Calculated properties

## cubic ZrSr2GeO6 (Fm-3m, no. 225)
PBEsol results
remark: without LO-TO splitting
highest Γ-point phonon frequency: 826 cm-1

## tetragonal TaSbO5 (I4mm, no. 107)
r2SCAN results
remark: without LO-TO splitting
highest Γ-point phonon frequency: 1021 cm-1

## GeSi3 (P-4m2), -1% biaxial strain in the (100) plane
GFN1-xTB (tight binding) results
remark: without LO-TO splitting
highest Γ-point phonon frequency: 451 cm-1
observed: Si0.75Ge0.25 (diamond-type random alloy, Fd-3m): highest zone-centre phonon 502 cm⁻¹ (film, 300 K, Raman scattering)

## tetragonal ZrHfO4 (P-4m2, no. 115), (001) in-plane biaxial strain of -1%
PBE results
remark: without LO-TO splitting
highest Γ-point phonon frequency: 662 cm-1

## trigonal HgCdS2 (P3m1, no. 156)
PET-OMAD-S (machine-learned potential) results
remark: without LO-TO splitting
highest Γ-point phonon frequency: 289 cm-1

## orthorhombic Al2YInN4 (Pmm2, no. 25)
PBE results
remark: without LO-TO splitting
highest Γ-point phonon frequency: 710 cm-1

## trigonal AlGaBP3 (P3m1, no. 156)
PET-MAD-S 1.6 (machine-learned potential) results
remark: without LO-TO splitting
highest Γ-point phonon frequency: 707 cm-1

## cubic CdKI3 (Pm-3m, no. 221), 4 GPa
CHGNet 0.3.0 (machine-learned potential) results
remark: without LO-TO splitting
highest Γ-point phonon frequency: 119 cm-1

## RbYS2 (R-3m), -2% biaxial strain in the (11-20) plane
PBE results
remark: without LO-TO splitting
highest Γ-point phonon frequency: 270 cm-1

## cubic In4Se3S (Pm-3m, no. 221), +1.5% strain applied along the [111] axis
LDA results
remark: without LO-TO splitting
highest Γ-point phonon frequency: 162 cm-1

## fluorite-type In2Pt, 1 GPa
SevenNet-0 (machine-learned potential) results
remark: without LO-TO splitting
highest Γ-point phonon frequency: 113 cm-1

## Ba2HfPbO6 (P4/mmm), +1% biaxial strain in the (001) plane
PET-MAD-S 1.6+D3(BJ) (machine-learned potential) results
remark: without LO-TO splitting
highest Γ-point phonon frequency: 719 cm-1

## orthorhombic TiTaN2 (Amm2, no. 38)
MACE-MPA-0 (machine-learned potential) results
remark: without LO-TO splitting
highest Γ-point phonon frequency: 554 cm-1

## trigonal GaInCu2O4 (P-3m1, no. 164), (10-10) in-plane biaxial strain of +1.6%
PBE results
remark: without LO-TO splitting
highest Γ-point phonon frequency: 657 cm-1

## Al3NPAs (Imm2)
PET-MAD-S 1.6 (machine-learned potential) results
remark: without LO-TO splitting
highest Γ-point phonon frequency: 549 cm-1

## trigonal Hg2PbSTe2 (P3m1, no. 156)
MACE-MPA-0 (machine-learned potential) results
remark: without LO-TO splitting
highest Γ-point phonon frequency: 171 cm-1

## orthorhombic Ru2NbSr3O9 (Cmmm, no. 65)
MACE-MPA-0 (machine-learned potential) results
remark: without LO-TO splitting
highest Γ-point phonon frequency: 694 cm-1

## rhombohedral GaInO3 (R3c, no. 161)
PBE results
remark: without LO-TO splitting
highest Γ-point phonon frequency: 604 cm-1

## trigonal ZrBaS3 (P3m1, no. 156)
MACE-MPA-0 (machine-learned potential) results
remark: without LO-TO splitting
highest Γ-point phonon frequency: 370 cm-1

## hexagonal diamond Si (P63/mmc), +2.4% uniaxial strain along [1-100]
PBEsol results
remark: without LO-TO splitting
highest Γ-point phonon frequency: 499 cm-1
observed: unstrained Si (4-layer polytype, P63/mmc): highest zone-centre phonon 516 cm⁻¹ (powder, Raman at room temperature)

## L12 Pd3V
PBE results
remark: not the ground state; without LO-TO splitting
highest Γ-point phonon frequency: 207 cm-1

## trigonal PbSiP2 (P3m1, no. 156), 8 GPa
PBE+D3(BJ) results
remark: without LO-TO splitting
highest Γ-point phonon frequency: 537 cm-1

## trigonal YSc2N3 (P-3m1, no. 164)
SevenNet-0 (machine-learned potential) results
remark: without LO-TO splitting
highest Γ-point phonon frequency: 634 cm-1

## AlF3 (Pm-3m)
PBE results
remark: without LO-TO splitting
highest Γ-point phonon frequency: 627 cm-1